Computed values

formula & symmetry & system & method & theoretical band gap Eg [eV] & measured \\
\hline
CdMnO3 & I4/mcm & - & RPBE & 0.30 & - \\
C14 Fe2Nb & - & -1% biaxial strain in the (0001) plane & RPBE & 0.00 & - \\
corundum V2O3 & R-3c & +1.5% biaxial strain in the (0001) plane & DFT-r2SCAN & 0.00 & unstrained V2O3 (monoclinic, antiferromagnetic insulator, C2/c): band gap = 0.75 eV (single crystal, optical conductivity) \\
Ru2TiW & P4/mmm & on the lattice of TiNbRu2 & DFT-PBEsol & 0.00 & - \\
1T-titanium(IV) telluride & - & - & r²SCAN+D3(BJ) & 0.00 & band gap = 0 eV (metallic, no gap) \\
Mo2Si4Ta3Zr3 & Amm2 & - & revPBE & 0.00 & - \\
Al2LaO6Sc & P-3m1 & - & DFT-r2SCAN & 4.00 & - \\
N2TaZr & P-6 & on the lattice of TaRuN2 & DFT-PBEsol & 0.00 & - \\
GeSiO4 & Cmmm & - & HSE03 & 4.41 & - \\
SSeZn2 & P3m1 & +3% biaxial strain in the (11-20) plane & GLLB-SC & 2.04 & - \\
perovskite caesium cadmium fluoride & - & -2% uniaxial strain along [110] & PBE0@PBE & 6.15 & - \\
O6Pb3Se & Cmcm & - & HSE06@PBE & 3.24 & - \\